DFT results

Formula, Symmetry, System, Theory, Calculated bandgap [eV], measured
Ga4PAs3, Pm, on the lattice of Al4PAs3, LDA, 0.62, "Ga4PAs3 (alloy, F-43m): band gap 1.72 eV (film, photoluminescence)"
Cu2NiSiSe2Te2, C2, -, PBEsol+DMFT, 0.00, -
ordered Ga0.2Al0.8As0.6Sb0.4, "R3m, rhombohedral", -, B1WC, 1.30, -
ordered Cs0.5Rb0.5NaTiO3, "Amm2, orthorhombic", -, r²SCAN+D3(BJ), 3.98, -
Ba2AuSb, "Fm-3m, cubic", -, M06-HF, 4.89, -
InSe, "Cm, monoclinic", -, HSE06+D3, 1.23, InSe (γ (InSe-I)): band gap 1.27 eV (298 K)
IrPdGeSi, "Pmn21, orthorhombic", -, HISS+SOC, 0.00, -
Na2CaO2, "P-3m1, trigonal", -, HSE06, 4.31, -
YNi3Al2, "Cmmm, orthorhombic", constrained to the YNi3Ga2 lattice, r²SCAN-L, 0.00, -
NaPH2, "Imm2, orthorhombic", -, evGW0@r²SCAN, 4.07, -
LaIrGe, "P-6m2, hexagonal", -, HSE06, 0.00, "LaIrGe (tI12 (LaPtSi), I41md): band gap 0 eV (a metal, no gap)"
Mg2SnGeP4, I-4, -, rMS-RPBEl, 1.87, -
ordered SnSe0.6Te0.4, "Immm, orthorhombic", -, WC, 0.00, -
CsRbAu2O4, Amm2, -, PBEsol, 1.52, -
NaLiSrSiO4, I-4, "-3% biaxial strain in the (001) plane, other dimensions held", HSE06, 6.88, -
PdNi2AgSn2, "Cmmm, orthorhombic", "+2.4% (100) biaxial strain, out-of-plane dimension fixed", r2SCAN, 0.00, -